At the r²SCAN level, Ir<sub>2</sub>PtNiSi<sub>4</sub> (iridium platinum nickel silicide) (Pm, No. 6) shows a mean density of states in a window of roughly ±0.2 eV centred on E<sub>F</sub> of 0.169 states/eV per atom.
According to PBE+D2, ZrCl (R-3m) (remark: doubtful) has a mean density of states in a window of roughly ±0.2 eV centred on E<sub>F</sub> of 0.240 states/eV per atom.
According to PBE+SOC, intermetallic Zr<sub>3</sub>Sn (Fm-3m, No. 225) (+1.5% uniaxial strain parallel to [111]) has a mean density of states in a window of roughly ±0.2 eV centred on E<sub>F</sub> of 1.461 states/eV per atom and an average v<sub>F</sub> of 2.173 10⁵ m/s.
According to PBE, L12 Pd<sub>3</sub>Fe has a mean density of states in a window of roughly ±0.2 eV centred on E<sub>F</sub> of 0.915 states/eV per atom, an average v<sub>F</sub> of 2.941 10⁵ m/s, a spin polarisation of the electronic states near the Fermi level of -50.34 %, a shear modulus (VRH average) of 66.47 GPa, a Hill Young's modulus E<sub>H</sub> of 176.3 GPa and a second-order elastic constant C<sub>11</sub> of 223.7 GPa. In the lab, it shows a C11 of 206 GPa (L12 ordered (Cu3Au type), 80 K).
According to LDA, intermetallic PtCu (Amm2, No. 38) has a mean density of states in a window of roughly ±0.2 eV centred on E<sub>F</sub> of 0.814 states/eV per atom and an average v<sub>F</sub> of 4.546 10⁵ m/s.
At the LDA (VWN) level, rock-salt vanadium(IV) carbide (Fm-3m, No. 225) ((001) plane strained biaxially by +1%) shows a mean density of states in a window of roughly ±0.2 eV centred on E<sub>F</sub> of 0.580 states/eV per atom and an average v<sub>F</sub> of 4.576 10⁵ m/s.
At the r²SCAN level, intermetallic TaRu (P4/mmm, No. 123) ((001) plane strained biaxially by -2%) shows a mean density of states in a window of roughly ±0.2 eV centred on E<sub>F</sub> of 0.981 states/eV per atom and an average v<sub>F</sub> of 5.195 10⁵ m/s.
According to PBEsol, cobalt monosilicide (F-43m, No. 216) has a mean density of states in a window of roughly ±0.2 eV centred on E<sub>F</sub> of 0.492 states/eV per atom and a relative energy vs. the P213 polymorph of 1120 meV per atom.
According to PBE+D3(BJ), CuSnO<sub>2</sub> (copper tin oxide) (P4mm, No. 99) (under 2 GPa) has a mean density of states in a window of roughly ±0.2 eV centred on E<sub>F</sub> of 0.424 states/eV per atom and an average v<sub>F</sub> of 3.556 10⁵ m/s.
At the AM05+SOC level, B2 MgTl (Pm-3m) shows a mean density of states in a window of roughly ±0.2 eV centred on E<sub>F</sub> of 0.373 states/eV per atom and an average v<sub>F</sub> of 12.22 10⁵ m/s.
According to r²SCAN, KCaWNbO6 (F-43m, cubic) (at 5 GPa) has a mean density of states in a window of roughly ±0.2 eV centred on E<sub>F</sub> of 0.227 states/eV per atom.
At the PBE level, intermetallic La<sub>2</sub>AuAgAl<sub>6</sub> (P4mm, No. 99) (-1% uniaxial strain parallel to [010]) shows a mean density of states in a window of roughly ±0.2 eV centred on E<sub>F</sub> of 0.253 states/eV per atom.
According to r²SCAN, TaGe<sub>2</sub>Sb (R3m, No. 160) (biaxially strained by +3% in the (0001) plane, cell otherwise fixed) has a mean density of states in a window of roughly ±0.2 eV centred on E<sub>F</sub> of 0.573 states/eV per atom, an average v<sub>F</sub> of 3.402 10⁵ m/s, an E<sub>strain</sub> of 16.21 meV per atom and a mean in-plane stress σ<sub>∥</sub> (positive = tensile) of 3.828 GPa.
At the PBE+D3(BJ) level, TaWS2Se2 (P-6m2) (+3% biaxial strain in the (0001) plane, other dimensions held) shows a mean density of states in a window of roughly ±0.2 eV centred on E<sub>F</sub> of 0.455 states/eV per atom, an E<sub>strain</sub> of 25.48 meV per atom and a mean in-plane stress σ<sub>∥</sub> (positive = tensile) of 6.672 GPa.
At the PBE level, Mo<sub>2</sub>WN<sub>3</sub> (molybdenum tungsten nitride) (P-6m2, No. 187) (fixed Mo<sub>2</sub>CrN<sub>3</sub> cell) shows a mean density of states in a window of roughly ±0.2 eV centred on E<sub>F</sub> of 0.482 states/eV per atom.
According to SCAN, BaAg<sub>2</sub>As<sub>2</sub> (barium silver arsenide) (I4/mmm, No. 139) has a mean density of states in a window of roughly ±0.2 eV centred on E<sub>F</sub> of 0.364 states/eV per atom.
At the r²SCAN level, rock-salt carborundum (Fm-3m, No. 225) (+1.2% uniaxial strain parallel to [111]) shows a mean density of states in a window of roughly ±0.2 eV centred on E<sub>F</sub> of 0.147 states/eV per atom.
At the PBE+SOC level, intermetallic LuIn<sub>3</sub> (Pm-3m, No. 221) (fixed LaIn<sub>3</sub> cell) (remark: doubtful) shows a mean density of states in a window of roughly ±0.2 eV centred on E<sub>F</sub> of 0.420 states/eV per atom and an average v<sub>F</sub> of 7.633 10⁵ m/s.
According to WC, intermetallic Ta<sub>3</sub>W<sub>2</sub>Pt<sub>5</sub> (P4/mmm, No. 123) (remark: doubtful) has a mean density of states in a window of roughly ±0.2 eV centred on E<sub>F</sub> of 0.707 states/eV per atom.
At the PBEsol level, C54-titanium disilicide ((001) plane strained biaxially by +2%) shows a mean density of states in a window of roughly ±0.2 eV centred on E<sub>F</sub> of 0.371 states/eV per atom.
According to rev-vdW-DF2, CoNiSi<sub>4</sub> (cobalt nickel silicide) (R-3m, No. 166) (-1.5% uniaxial strain parallel to [0001]) has a mean density of states in a window of roughly ±0.2 eV centred on E<sub>F</sub> of 0.189 states/eV per atom, an E<sub>strain</sub> of 2.454 meV per atom and an axial stress under uniaxial loading (tensile positive) of -4.089 GPa.
According to LDA, WReS<sub>2</sub>Se<sub>2</sub> (P-6m2, No. 187) has a mean density of states in a window of roughly ±0.2 eV centred on E<sub>F</sub> of 0.498 states/eV per atom.
According to rev-vdW-DF2, Mg2CuGeO4 (Cm) (-1.5% uniaxial strain along [001]) has a mean density of states in a window of roughly ±0.2 eV centred on E<sub>F</sub> of 0.309 states/eV per atom, an E<sub>strain</sub> of 0.903 meV per atom and an axial stress under uniaxial loading (tensile positive) of -1.656 GPa.
At the PBEsol level, CsSrFe4As4 (C2/m, No. 12) shows a mean density of states in a window of roughly ±0.2 eV centred on E<sub>F</sub> of 0.802 states/eV per atom.